Computed values

| Compound | Space group | Case | experiment | Method | Remark | Result |
|---|---|---|---|---|---|---|
| Zr3Nb2Sn3 | P63/mcm | In substituting for Sn, 1 in 12 | - | mBEEF | doubtful: it includes the strain energy of another functional's geometry | substitutional energy 0.59 eV |
| ZrSnSe4 | P21/m, monoclinic | isolated sheet, 2 monolayers | - | r2SCAN+rVV10 | - | electron effective mass 0.62 m0 |
| MgTi5N6 | C2/m | (010) surface, 13.4 Å film | - | HSE12s | - | D(E) averaged from about 0.2 eV below to about 0.2 eV above EF 0.285 states/eV per atom |
| Cu2ZrF8 | I422, tetragonal | (1 0 1)-oriented surface, 9.4 Å thick film | - | r2SCAN+D3(BJ)-ATM | - | magnetic moment per atom 0.18 μB per atom |
| BaY3Ru | P63/mmc | - | - | PBEsol | - | compression modulus 31 GPa |
| Ca3Sc3ZnS8 | R-3m, rhombohedral | N_S defect (6-fold site), substitution level 1/16 | - | r2SCAN | - | D(E) averaged from about 0.4 eV below to about 0.4 eV above EF 0.158 states/eV per atom |
| ZrSn2PtSe8 | C2 | sheet, 2 layers | - | r2SCAN+rVV10 | - | average nearest-neighbour interatomic distance 2.575 Å; height difference Δz between the highest and lowest atoms 9.370 Å; mean interlayer d-spacing 6.147 Å |
| Co2P2O7 | C2/m | (110) surface, 15.0 Å film | - | r2SCAN | doubtful: the cell isn't fully relaxed | maximum spin magnetic moment on a single atom 2.682 μ_B |
| Sr2Bi2O2Te3 | C2/m, monoclinic | Bi_Sr (q = 0) defect, pure-element reservoirs, 27-atom supercell | - | BEEF-vdW | doubtful: it includes the strain energy of another functional's geometry | defect formation enthalpy ΔHf 4.58 eV |
| ordered In0.25Al0.75Te | P63mc, hexagonal | - | - | HSE06+D3(BJ) | - | calculated maximum bandgap in the neighbourhood of the Fermi energy 1.136 eV; calculated HOMO-LUMO gap 1.136 eV |
| MnIr3 | P63/mmc, hexagonal | - | - | PBEsol+DMFT | not the ground state | largest lasting magnetic moment of any d shell in the paramagnetic regime 1.665 μ_B; highest instantaneous on-site magnetic moment of the d electrons 2.627 μ_B; effective mass enhancement 2.107 |
| Zr3Pd2In | P4/mmm, tetragonal | - | - | r2SCAN+SOC | - | D(E) averaged from about 0.4 eV below to about 0.4 eV above EF 0.862 states/eV per atom |
| HfZrN | P3m1, trigonal | (11-20)-oriented surface, 11.3 Å thick film | - | HSE06 | - | D(E) averaged from about 0.2 eV below to about 0.2 eV above EF 0.488 states/eV per atom |
| La3RhIn3Si2 | P31m, trigonal | Sn_In defect, substitution level 1/9 | - | PBEsol | - | substitutional energy -0.12 eV |
| bismuthinite (bismuth trisulfide) | Pnma, orthorhombic | - | formation enthalpy = -143 kJ/mol | TPSS | doubtful: it includes the strain energy of another functional's geometry | formation enthalpy -0.40 eV per atom |
| ZrCo2P2 | - | (100) film, about 7 Å thick (on the ordered crystal's own axes) | - | HSE12 | - | magnetic moment per atom 0.46 μB per atom |
| HfPdSi | P-62m, hexagonal | (10-10)-oriented surface, 13.2 Å thick film | - | rev-vdW-DF2 | - | electron work function 4.31 eV |
| Zr3GaO | Cmcm | neutral Ga vacancy, 30-atom cell, from the pure elements | - | MS-PBEl | doubtful: it includes the strain energy of another functional's geometry | defect formation enthalpy ΔHf 3.02 eV |
| Ca12GaAu15 | R-3, rhombohedral | - | - | PBEsol | - | D(E) averaged from about 0.4 eV below to about 0.4 eV above EF 0.450 states/eV per atom |
| UFe2CSi | Cmcm, orthorhombic | - | - | HSE06 | - | D(E) averaged from about 0.2 eV below to about 0.2 eV above EF 0.215 states/eV per atom; spin polarization around the Fermi energy -69.52 %; maximum spin magnetic moment on a single atom 1.533 μ_B |
| ordered Mg0.5Hg0.25Zn0.25Te | P-4m2, tetragonal | In_Zn defect, substitution level 1/4 | - | HSE06 | doubtful: it includes the strain energy of another functional's geometry | substitutional energy 1.16 eV |
| ordered In0.2Ga0.8Sb | I-4, tetragonal | - | - | r2SCAN | - | hole effective mass (harmonic mean over directions) 0.047 m0 |
| Zr3Zn3N | Fd-3m | Al substituting for Zn (12-fold site), 1 in 12 | - | PBEsol | - | substitutional energy -0.39 eV |
| hexagonal magnesium boronitride | - | - | - | HSE06 | - | calculated maximum bandgap in the neighbourhood of the Fermi energy 2.598 eV; calculated HOMO-LUMO gap 2.598 eV |